Calculated properties

When HgGaCl (No. 156) is calculated with HSE12, the calculated E_gap is 1.32 eV.

We ran DFT-r2SCAN on TiMnGa (No. 107) and found that its calculated E_gap is 0.19 eV.

We ran HISS on Sc4TiO4 (No. 87) and found that its calculated E_gap is 0.00 eV.

We ran PBEsol+U on Mg3ZnO4 (No. 221) and found that its calculated E_gap is 2.63 eV.

When RbCuS (No. 139) (relaxed from I-4m2) is calculated with r2SCAN+D4, the calculated E_gap is 1.80 eV.

When ZnPbSn2P3Sb (No. 1) ((100) biaxial strain, ε = +1%) is calculated with SOGGA11-X, the calculated E_gap is 1.82 eV.

When YPt6B2 (No. 191) is calculated with DFT-PBEsol, the calculated E_gap is 0.00 eV.

When MnAl2Te4 (No. 121) is calculated with DFT-HSE06, the calculated E_gap is 2.04 eV.

When MgZnHfTiN4 (No. 10) ((001) biaxial strain, ε = -1.2%) is calculated with B1WC, the calculated E_gap is 1.76 eV.

We ran DFT-HSE06 on WRu2Zn (No. 225) (under 5 GPa) and found that its calculated E_gap is 0.00 eV.

We ran mBJ on As2S2Se (No. 166) and found that its calculated E_gap is 1.16 eV. In experiments on As2S2Se (amorphous), the optical gap is 2.1 eV.

We ran GW (G₀W₀@r2SCAN) on cubic AlSb (applied [110]–[001] shear of +1.5%) and found that its calculated E_gap is 1.84 eV. In the lab, unstrained AlSb (F-43m) shows a band gap of 1.6 eV.